* ZrSiTe (P4/nmm, tetragonal): r²SCAN+D4 bulk modulus B0 49 GPa [experiment: bulk modulus = 40.9 GPa (single crystal, high-pressure single-crystal X-ray diffraction)]
* Cu2CdSiTe2Se2 (Fmm2, orthorhombic), (001)-oriented surface: r²SCAN+rVV10 (remark: may be polar) specific surface energy 0.96 J m⁻²
* SrPd2Zn2 intermetallic (I4/mmm, tetragonal): r²SCAN+rVV10 enthalpy of formation -0.54 eV per atom
* beta-MoB (Cmcm, orthorhombic), (111)-oriented surface: r²SCAN (remark: on (111), next to B and Mo) r2SCAN E_act for surface dissociation of N2 (gas-phase initial state) 0.80 eV, r2SCAN energy of N2 fragments coadsorbed on neighboring sites -1.53 eV
* aluminum germanide (Al5Ge) (Cmmm, orthorhombic), (101)-oriented surface: r²SCAN specific surface energy 0.86 J m⁻²
* lead bismuth selenide (Pb2Bi2Se5) (P-3m1, trigonal): HSE06 computed minimum vertical gap between the valence and conduction bands 0.74 eV
* barium copper oxide (Ba2CuO3) (Immm, orthorhombic), (110)-oriented surface: r²SCAN+rVV10 specific surface energy 0.73 J m⁻²
* Sr2HfS4 (Pbam): r²SCANh enthalpy of formation -2.22 eV per atom
* BaGa2GeS6 (P1): r²SCAN mean atomic volume 23.7 A^3/atom
* rhodium tantalum nitride (RhTa11N12) (C2, monoclinic), (001)-oriented surface: r²SCAN specific surface energy 2.65 J m⁻²
* nickel iridium phosphide (NiIrP) (F-43m, cubic): r²SCAN theoretical density 11.97 g/cm^3, ΔE vs. competing phases -21 meV/atom, crystal binding energy relative to isolated atoms 5.57 eV per atom, electronic DOS g(EF) 0.50 per eV per atom
* barium gallium arsenide (BaGa2As2) (P21/c, monoclinic), (10-1)-oriented surface: r²SCAN specific surface energy 0.50 J m⁻²
* ordered Mg0.25Zn0.75Se (I-42m, tetragonal): r²SCAN+rVV10 theoretical density 4.77 g/cm^3, ΔE vs. competing phases 16 meV/atom, crystal binding energy relative to isolated atoms 3.17 eV per atom
* beta-WB, (130)-oriented surface: r²SCAN specific surface energy 2.54 J m⁻²
* Mg3Au intermetallic (P63cm, hexagonal): r²SCAN theoretical density 5.67 g/cm^3, ΔE vs. competing phases -37 meV/atom, crystal binding energy relative to isolated atoms 2.57 eV per atom, electronic DOS g(EF) 0.28 per eV per atom
* magnesium cobalt lead germanide (Mg16Co15PbGe16) (I-42m, tetragonal): r²SCAN (remark: the magnetic order is undecided) net magnetic moment μ 0.00 μ_B/atom